Compound  Symmetry  System  experimental value  Functional  Remark  Result
Sc2CdO4  R3m  on the lattice of Sc2ZnO4  -  ωB97X  -  calculated energy band gap 9.0 eV
ScNbCo4  F-43m  +2% biaxial strain in the (110) plane  -  PET-OMat-S (machine-learned potential)  -  lowest Γ-point phonon frequency excluding acoustic modes (imaginary reported as negative) 97.76 cm-1
SrRuCdH6  Cm  -  -  RPA@r2SCAN  -  E_f -0.3 eV per atom
SnGe2SiTe8  P-4  -  -  r²SCAN  doubtful: it relaxed to a cell whose proportions differ from the given one's by over 8%  static ε_r 12
CuAlS2  P63/mmc  +2.4% [11-20] uniaxial strain, lateral dimensions fixed  unstrained CuAlS2 (I-42d): band gap = 3.5 eV (optical absorption and thermoreflectance)  r2SCAN+D3(BJ)-ATM  -  calculated direct band gap 1.942 eV
hexagonal Mn3Ge  P63/mmc  +1.6% biaxial strain in the (0001) plane  -  PBEsol+DMFT  -  highest long-lived on-site d-electron moment in the paramagnetic (PM) phase 3.245 Bohr magnetons; largest instantaneous d-shell magnetic moment 3.478 Bohr magnetons
V4NiZn  P4/mmm  -  -  HSE  doubtful: the reference from which the result counts may be unsound  E_f -0.1 eV per atom
TlBiSTe  R3m  at the lattice parameters of KBiSTe  -  DD-RSH-CAM  -  calculated energy band gap 0.9 eV
NbZn2  P6/mmm  -  -  GGA-PBEsol  -  E_f -0.1 eV per atom
InAsO4  I41/amd  -  InAsO4 (phase not stated): formation enthalpy = -233.8 kcal/mol, or -1.69 eV/atom (298 K)  MS2  -  E_f -1.5 eV per atom
ZnGeTe2  R3m  -  -  rev-vdW-DF2  -  direction-averaged hole mass m_h (harmonic mean) 0.601 m_0; G_Hill 18.75 GPa; VRH Young's modulus 48.45 GPa; elastic constant C11 67.33 GPa; elastic constant C12 28.44 GPa
Pt2B  P63/mmc  biaxially strained by +2.25% in the (0001) plane  -  HISS+SOC  doubtful  ΔE vs. the undeformed cell 13.26 meV per atom
La2NiCuGe2  P-6m2  -  -  HSE  -  density of electronic states g(E) within roughly 0.2 eV on either side of the Fermi level 0.360 states/eV per atom
LaTeO3F  P-1  -  -  r²SCAN  -  direction-averaged hole mass m_h (harmonic mean) 1.796 m_0; largest normal-mode wavenumber at the simulation cell's Brillouin-zone center 787.1 cm-1
Sc2Co3Ir3B4  Cmmm  -  -  HSE  doubtful: it relaxed to a cell whose proportions differ from the given one's by over 8%  isotropic aggregate V_P 6.455 km s⁻¹; v_t (polycrystal) 3.633 km s⁻¹; θ_D from the mean sound velocity 533.2 K
MgZr3  Pmmn  -  -  GGA-PBEsol  -  E_f 0.0 eV per atom
BaCaSe2  P4/mmm  -  -  GW (G0W0 from r2SCAN)  -  calculated energy band gap 3.5 eV
Tl2ZrCl4I2  C2/m  -  -  r²SCAN  -  mean atomic volume 33 Å³/atom
GdHBr2  P63/mmc  at the lattice parameters of ErHBr2  -  LDA (VWN)  -  magnetization M 1.8 μ_B/atom
Sr2LuWO6  C2/m  +2.25% shear strain between [100] and [010]  -  r²SCAN  -  avg. NN distance r_NN 2.100 Å; minimum first-shell coordination distance d_min of Lu 2.172 Å; longest center-to-vertex distance in the Lu coordination polyhedron 2.183 Å
Y2CuAu  Fm-3m  -  -  vdW-DF-C09  -  lowest Γ-point phonon frequency excluding acoustic modes (imaginary reported as negative) 75.10 cm-1
Ba2ZrTaO6  P4/mmm  -  -  r²SCAN  -  phonon-limited in-plane resistivity ρ_ab at 300 K 20.80 μΩ-cm; phonon-limited resistivity along the c axis at 300 K 20.53 μΩ-cm; λ_e-ph 0.239; mean free path of electrons at 300 K 11.29 nm
MgRhNiIn  F-43m  -  -  MS-B86bl  -  mean atomic volume 15 Å³/atom
MgLa2GeO6  R-3  at 15 GPa  -  HSE  -  calculated energy band gap 6.0 eV
D019 YAl3  -  -  -  r²SCAN  -  density of electronic states g(E) within roughly 0.2 eV on either side of the Fermi level 0.310 states/eV per atom
CaAu2Ga3  P6/mmm  -  -  GGA-PBEsol  without LO-TO splitting  highest optical phonon frequency at Γ 238 cm-1
In2Al3N5  R3m  at 20 GPa  -  LDA  -  calculated direct band gap 1.136 eV
Zr2TiSe3Te3  P3m1  -  -  r2SCAN+SOC  -  density of electronic states g(E) within roughly 0.2 eV on either side of the Fermi level 0.275 states/eV per atom
V3N  P6322  -  -  HSE  -  density of electronic states g(E) within roughly 0.2 eV on either side of the Fermi level 0.743 states/eV per atom
MnCu8  I4/mmm  -  -  rev-vdW-DF2  not the ground state  magnetization M 0.4 μ_B/atom
Ba2ZrMnO6  Fm-3m  -  -  r²SCAN  not the ground state; without LO-TO splitting  highest optical phonon frequency at Γ 749 cm-1
Ga4BP4Sb  R3m  under 9 GPa  -  GGA-PBEsol  -  lowest Γ-point phonon frequency excluding acoustic modes (imaginary reported as negative) 30.68 cm-1